DFT results

| crystal | symmetry | case | method | remark | result | measured |
|---|---|---|---|---|---|---|
| tetragonal Fe$_2$PbSi | #123 | - | MACE-MPA-0 (machine-learned potential) | doubtful: the cell is unstable against strain in DFT | elastic constant C11 128.3 GPa; elastic constant C12 70.59 GPa; elastic constant C13 48.47 GPa; elastic constant C33 121.2 GPa; elastic constant C44 -34.44 GPa | - |
| trigonal ordered MoS$_{0.5}$Se$_{1.5}$ | #156 | ε$_{biax}$ = +1.5% in the (0001) plane | r²SCAN+D3(BJ) | - | lattice constant a 3.317 Å; lattice constant c 12.75 Å; density 6.302 g/cm³; mean distance to the nearest neighbour 2.497 Å; shortest distance from Mo to its first shell of neighbours 2.429 Å; longest distance from Mo to its first shell of neighbours 2.538 Å | - |
| monoclinic ordered Zr$_{0.5}$Ti$_{0.5}$Se$_2$ | #10 | - | rev-vdW-DF2 | - | density of states within about 0.2 eV of the Fermi level 0.224 states/eV per atom | - |
| orthorhombic Ga$_7$P$_3$As$_3$Sb | #44 | - | PET-OMAD-S (machine-learned potential) | - | shear modulus (Hill average) 37.18 GPa; Young's modulus (Hill average) 94.11 GPa; Poisson's ratio (Hill average) 0.266; Vickers hardness (empirical estimate) 5.614 GPa; longitudinal speed of sound in a polycrystal 4.858 km/s; transverse speed of sound in a polycrystal 2.744 km/s | - |
| paratellurite (TeO$_2$) | - | ε$_{biax}$ = +1% in the (001) plane | SCAN+rVV10 | - | volume 14.7 Å³ per atom | unstrained TeO2 (P41212): volume 14.70 Å³/atom (diffraction) |
| trigonal V$_3$S$_3$Se$_2$Te | #156 | - | optPBE-vdW | - | density of states within about 0.2 eV of the Fermi level 0.506 states/eV per atom; spin polarisation near the Fermi level -40.67 %; largest spin moment on one atom 0.905 μB | - |
| rhombohedral Sr$_3$Sb$_2$O$_8$ | #166 | ε$_{biax}$ = +2% in the (0001) plane | GW (G₀W₀@r²SCAN) | - | calculated smallest direct gap 5.058 eV | - |
| rhombohedral Kr | #166 | - | HSE06+D3 | - | density 2.498 g/cm³; lattice constant a 4.287 Å | Kr (solid, Fm-3m): density 3000 kg/m³ (solid at low temperature) |
| monoclinic Sr$_4$Ni$_3$PdIn$_4$ | #6 | - | MACE-MPA-0 (machine-learned potential) | - | formation energy -0.36 eV per atom | - |
| tetragonal MnFe$_5$Ga$_2$ | #139 | - | PBEsol+DMFT | - | largest lasting moment of a d shell in the paramagnet 2.465 μB; largest instantaneous moment of a d shell 2.928 μB | - |
| monoclinic AuAsSe | #11 | pressurized to 4.5 GPa | DFT-LDA | doubtful | density of states within about 0.2 eV of the Fermi level 0.355 states/eV per atom | - |
| orthorhombic Ni$_2$Si | #62 | uniaxially strained by +2% along [010] | HSE | - | volume 10.7 Å³ per atom | unstrained Ni2Si (Pnma): volume 10.92 Å³/atom (diffraction) |